formula & symmetry & functional & volume [Å^3/atom] & experiment \\
\hline
Li$_4$N$_2$O & No. 44 & DFT-r2SCAN & 9.3 & - \\
Cd$_2$O$_3$Zn & No. 44 & DFT-r2SCAN & 14.6 & - \\
Cu$_3$HfNaO$_6$Ti & No. 182 & DFT-r2SCAN & 12.6 & - \\
Bi$_2$Li$_2$O$_5$ & No. 12 & DFT-r2SCAN & 14.2 & - \\
K4Pd2PoSe2S & Pmm2 & vdW-DF-cx & 27.6 & - \\
Be$_2$CoNi & No. 225 & r2SCAN+rVV10 & 8.5 & - \\
In$_2$MgN$_{22}$P$_{12}$ & No. 12 & DFT-HSE06 & 11.9 & - \\
BaBi$_2$O$_{12}$Si$_3$Te & No. 198 & DFT-r2SCAN & 14.5 & - \\
AgCaLaSSe$_2$ & No. 63 & DFT-r2SCAN & 24.1 & - \\
CsNaY3(O2)F9 & Amm2 & r2SCAN+rVV10 & 15.8 & - \\
GeSe & No. 63 & r2SCAN+D4 & 26.5 & GeSe (Pnma): volume = 22.91 Å³/atom (diffraction) \\
AlCuF$_7$Ga & No. 2 & r2SCAN+D4 & 12.0 & - \\
Hf$_7$Os$_8$Sc & No. 221 & DFT-r2SCAN & 17.0 & - \\
F$_4$Hf & No. 139 & optB86b-vdW & 13.3 & F4Hf (C2/c): volume = 11.89 Å³/atom (diffraction) \\
ordered Ga$_{0.5}$Al$_{0.5}$Sb & No. 115 & r2SCAN+rVV10 & 28.9 & - \\
Be$_3$Te$_4$Zn & No. 121 & DFT-r2SCAN & 24.0 & - \\
AsGaSZn & No. 160 & r2SCAN+rVV10 & 21.0 & - \\
ordered TlPbCuGe$_{0.5}$Si$_{0.5}$O$_4$ & No. 4 & r2SCAN+U & 17.8 & - \\
BaN$_5$ReY$_2$ & No. 140 & HSEsol & 14.5 & - \\
CuGe$_3$Si & No. 166 & DFT-r2SCAN & 19.8 & - \\
Ta2O5 & C2 & r2SCAN+rVV10 & 10.9 & Ta2O5 (Pmmm): volume = 12.73 Å³/atom (diffraction) \\
Fe$_2$HNi & No. 139 & DFT-r2SCAN & 9.1 & - \\
AgAl$_2$Ga & No. 166 & r2SCAN+rVV10 & 16.4 & - \\
zinc-blende Ge$_{0.5}$Si$_{0.5}$ & No. 216 & DFT-r2SCAN & 21.3 & - \\
Cu2Ga4Bi & I4/mmm & DFT-PBEsol & 17.5 & - \\
BIr$_2$ & No. 136 & DFT-r2SCAN & 12.5 & - \\
ScAlSe3 & R3m, rhombohedral & r2SCAN+rVV10 & 24.3 & - \\
SrTe$_3$Y$_2$ & No. 71 & r2SCAN+rVV10 & 31.1 & - \\
GaO$_{12}$Sc$_3$Zr$_3$ & No. 146 & DFT-r2SCAN & 11.3 & - \\
O$_4$Sn$_3$ & No. 14 & HSEsol & 15.9 & - \\
WAs2Te2 & P3m1 & r2SCAN+rVV10 & 25.9 & - \\
ThVO4Br & C2/m & r2SCAN+rVV10 & 17.7 & - \\